Calculated properties

cubic ZrV2O7 [Pa-3] / DFT-r2SCAN / bulk modulus 77 GPa; vs measured: bulk modulus = 17 GPa (high-pressure synchrotron X-ray powder diffraction)
Hf2Ta4Rh5Ir2Sb7 [P1] / DFT-r2SCAN / E_form -0.70 eV/atom
Hf5Ge3B [P63/mcm] / DFT-PBEsol / theoretical band gap Eg 0.00 eV
Ti3SnO [Cmcm] / DFT-r2SCAN / magnetic moment 0.00 μB per atom